Simulation summary

The point defect Cd_{Ga} in In2GaAlAs4 (Pmm2, orthorhombic) (1 out of 4) was studied in DFT-LDA, where its computed largest gap near E_F equals 0.293 eV and its computed occupied-unoccupied gap equals 0.000 eV.
As measured, undoped AlP (F-43m) has a band gap of 2.45 eV (300 K, indirect absorption edge). The point defect P_{Al}^{0} in AlP (Imm2, orthorhombic) (32-atom simulation cell, +0.8% equibiaxial strain parallel to (110)) was studied in HSE06@PBE, where its computed largest gap near E_F equals 1.192 eV and its computed occupied-unoccupied gap equals 0.519 eV.
The point defect Se_{S} (next to 3 Ti) in TiSnS4 (P-3m1, trigonal) (1 out of 16) was studied in PBE0, where its computed largest gap near E_F equals 1.723 eV and its computed occupied-unoccupied gap equals 1.723 eV.
Experiment gives undoped Si3N4 (amorphous) a band gap of 5.0 eV (approximate value). Within DFT-LDA, the point defect S_{N} (site 1 of 2) in β-Si3N4 (1 out of 16) is found to have a computed largest gap near E_F of 3.189 eV and a computed occupied-unoccupied gap of 0.000 eV.